Calculated properties

Formula & Space group & System & Method & Remark & Result & expt. \\
\hline
Rh2O3(II)-type Fe2O3 & Pbcn & -0.75% biaxial strain in the (100) plane & HSE06 & - & net moment 2.00 μB/atom & unstrained Fe2O3 (γ): saturation moment per atom 0.48 μB (0 K) \\
TaNb$_2$N$_3$ (tantalum niobium nitride) & No. 71 & at 1.5 GPa & r²SCAN & - & lattice constant a 3.107 Å; lattice constant b 4.395 Å; lattice constant c 9.408 Å; density 10.57 g/cm³; mean distance to the nearest neighbour 2.171 Å; shortest distance from N to its first shell of neighbours 2.140 Å & - \\
Nb$_6$MnMg intermetallic & No. 200 & on the lattice of Nb6MnAl & PBEsol & - & shear modulus (Hill average) 64.01 GPa; Young's modulus (Hill average) 172.5 GPa; elastic constant C11 346.2 GPa; elastic constant C12 110.0 GPa; elastic constant C44 41.40 GPa; Poisson's ratio (Hill average) 0.348 & - \\
LaAlO (lanthanum aluminum oxide) & No. 129 & -1% biaxial strain in the (001) plane & PET-OMat-S (machine-learned potential) & - & energy relative to the unstrained cell 1.525 meV/atom; mean in-plane stress, positive in tension -1.098 GPa & - \\
Co2AgCu & P4mm & - & HSE06 & doubtful: it includes the strain energy of another functional's geometry & energy of formation 0.15 eV/atom & - \\
gamma''-NbNi3 & I4/mmm & +2% uniaxial strain along [001], other dimensions held & r²SCAN & - & calculated band gap 0.00 eV & - \\
Hf$_2$V$_6$SiGe$_3$ & No. 5 & - & LDA (VWN) & - & density of states within about 0.4 eV of the Fermi level 0.929 states/eV per atom & - \\
La$_4$Rh$_4$InGa intermetallic & No. 12 & - & r²SCAN & - & density of states within about 0.2 eV of the Fermi level 0.722 states/eV per atom & - \\
Ga6P4SbAs & C222 & - & PET-OMAD-S (machine-learned potential) & - & volume 21.8 Å³/atom & - \\
NaLiH$_2$S$_2$ & No. 6 & - & SevenNet-l3i5+D3(BJ) (machine-learned potential) & - & energy of formation -0.80 eV/atom & - \\
β-TeO$_2$ & No. 61 & at 8 GPa & PBEsol+D3(BJ) & - & calculated smallest direct gap 2.176 eV & TeO2 (Pbca) at ambient pressure: optical gap 3.7 eV (optical absorption) \\
Nb$_5$Te$_2$ (niobium telluride) & No. 139 & -1% biaxial strain in the (001) plane & rev-vdW-DF2 & - & density of states within about 0.2 eV of the Fermi level 0.887 states/eV per atom; energy relative to the unstrained cell 3.407 meV/atom; mean in-plane stress, positive in tension -2.155 GPa & - \\
LaScH$_2$I$_4$ & No. 12 & - & vdW-DF-C09 & - & hole mass (harmonic mean over directions) 1.551 m_e & - \\
Cd$_5$MgSSe$_5$ & No. 156 & - & PET-MAD-S 1.6 (machine-learned potential) & - & bulk modulus 50 GPa & - \\
KMn$_3$O$_6$ (potassium manganese oxide) & No. 12 & - & CHGNet 0.3.0 (machine-learned potential) & - & lowest optical phonon at the zone centre (negative if imaginary) 62.68 cm⁻¹ & - \\
HgGaSbTe & No. 160 & - & SevenNet-l3i5 (machine-learned potential) & - & bulk modulus 31 GPa & - \\